Calculated properties

Crystal & Space group & Case & Functional & Remark & Result & experimental value \\
\hline
Mo2Si3C5 & R3m & +2% biaxial strain in the (0001) plane & HISS & - & density of electronic states g(E) within roughly 0.2 eV on either side of the Fermi level 0.256 states/eV per atom; strain energy 13.88 meV/atom; mean in-plane normal stress in the tension-positive convention 9.895 GPa & - \\
TiV2C2N & C2 & - & PBEsol+DMFT & - & largest long-lived d-shell local moment in the paramagnetic state 0.232 μB; instantaneous d-shell moment (maximum over sites) 1.750 μB; ratio of the quasiparticle effective mass to the band mass 1.266 & - \\
CuPt-ordered Ga0.5Al0.5As & R3m & pressure: 1.5 GPa & DD-RSH-CAM & - & calculated band gap E_g 1.90 eV & - \\
Cd2MgSTe2 & P3m1 & - & r2SCAN meta-GGA & - & electron band mass 0.17 mₑ & - \\
alpha-zinc diphosphide & - & [001]–[100] shear strain: +3% & DFT (PBEsol) & without LO-TO splitting & highest Γ-point phonon frequency 475 cm-1 & - \\
HfPt4S10 & C2/m & on the lattice of HfSn4S10 & evGW0@PBEsol & - & calculated band gap E_g 1.96 eV & - \\
ordered CaZn0.25Cd0.75Si & Imm2 & - & r2SCAN meta-GGA & - & density of electronic states g(E) within roughly 0.4 eV on either side of the Fermi level 0.192 states/eV per atom; maximum phonon frequency at Γ (simulation cell) 328.6 cm-1 & - \\
K2NiF4-type dibarium stannate & - & under uniaxial strain of +1.5% in the [100] direction & DFT (PBEsol) & without LO-TO splitting & highest Γ-point phonon frequency 612 cm-1 & - \\
NbVC (niobium vanadium carbide) & Cmmm & - & r2SCAN meta-GGA & - & density of electronic states g(E) within roughly 0.2 eV on either side of the Fermi level 0.596 states/eV per atom; directionally averaged bare plasma frequency 3.621 eV; ρ_0λ averaged over transport directions 13.34 10⁻¹⁶ Ω m² & - \\
Ag2HgGeTe4 & I-42m & +1.5% biaxial strain parallel to (100) & r2SCAN meta-GGA & - & cell volume per atom 32.6 Å^3/atom & - \\
SrCaO2 & P4/mmm & at 8 GPa & rigid-ion Morse (force field) & - & frequency of the lowest Γ-point optical mode (negative values denote imaginary frequencies) 120.7 cm-1 & - \\
TaBrCl & P3m1 & - & HSE06+D3(BJ) & doubtful: the cells may be in different spin or electronic states, so their differences needn't come from the stated change; without LO-TO splitting & highest Γ-point phonon frequency 296 cm-1 & - \\
3R-WS2 & R3m & at 0.5 GPa & GFN1-xTB (tight binding) & doubtful: it relaxed to a cell whose proportions differ from the given one's by over 8% & cell volume per atom 16.8 Å^3/atom & WS2 (R3m) at ambient pressure: volume = 17.74 Å³/atom (diffraction) \\
Ag3Sb (silver antimonide) & Pmmn & +1.5% biaxial strain parallel to (010) & r2SCAN+SOC & - & calculated band gap E_g 0.00 eV & unstrained Ag3Sb (phase not stated): band gap = 0 eV (metallic, no gap) \\
molybdenum monoarsenide & P-6m2 & - & N12 & - & frequency of the lowest Γ-point optical mode (negative values denote imaginary frequencies) 295.8 cm-1 & - \\
PbTiF6 & Fm-3m & - & PET-MAD-S 1.6 (machine-learned potential) & - & formation energy -3.29 eV per atom & - \\